Computed values

We ran r2SCAN+rVV10 on WReSSe3 [Pmn21] and found that its volume is 19.9 Å³/atom.

When Zn2SiGeSe6 [R3] (+1.5% uniaxial strain along [0001]) is calculated with HSE06+D3(BJ), the volume is 20.9 Å³/atom.

When ordered CaSn0.5Ge0.5As2 [I-4] is calculated with TM (remark: doubtful: it relaxed to a cell whose proportions differ from the given one's by over 8%), the hole mass (harmonic mean over directions) is 0.213 m_e.

We ran DFT-PBEsol on Fe2AlSi [Fm-3m] and found that its density of states within about 0.4 eV of the Fermi level is 0.812 states/eV per atom and its highest zone-centre vibration of the computed cell is 411.3 cm⁻¹.

When orthorhombic WP (+2% (010) biaxial strain) is calculated with r2SCAN-L, the volume is 15.1 Å³/atom. Experimentally, unstrained WP (Pnma) has a volume of 14.39 Å³/atom (diffraction).

We ran DFT-PBEsol on Nb3VGa2C2 [P3m1] and found that its bulk modulus is 191 GPa.

We ran DFT (LDA) on KLi2SbSe4 [I-42m] (remark: doubtful) and found that its mean electronic relative permittivity is 5.559 and its long-wavelength refractive index (mean over directions) is 2.358.

When SrHOBr [P63mc] is calculated with DFT-PBEsol, the formation energy is -2.11 eV/atom.